How well do first-principles methods describe α-PdCl2?

Formation energy
- expt.: -189.9 kJ/mol, or -0.6561 eV/atom (formation enthalpy, 298 K)
- expt.: -41.39 kcal/mol, or -0.5983 eV/atom (formation enthalpy, orthorhombic, 298 K)
- expt.: -163 kJ/mol, or -0.563 eV/atom (formation enthalpy, orthorhombic)
- calculated, HSE06+D3: -0.649 eV/atom
- calculated, r2SCAN meta-GGA: -0.639 eV/atom
- calculated, r2SCAN+rVV10: -0.675 eV/atom
- calculated, optB86b-vdW: -0.604 eV/atom

Density
- expt.: 4 g/cm³ (rhombic)
- calculated, HSE06+D3: 4.33 g/cm³
- calculated, optB86b-vdW: 4.31 g/cm³
- calculated, r2SCAN meta-GGA: 4.01 g/cm³
- calculated, r2SCAN+rVV10: 4.37 g/cm³

Volume
- expt.: 23.33 Å³/atom (diffraction)
- calculated, HSE06+D3: 22.67 Å³/atom
- calculated, r2SCAN meta-GGA: 24.49 Å³/atom
- calculated, optB86b-vdW: 22.77 Å³/atom
- calculated, r2SCAN+rVV10: 22.43 Å³/atom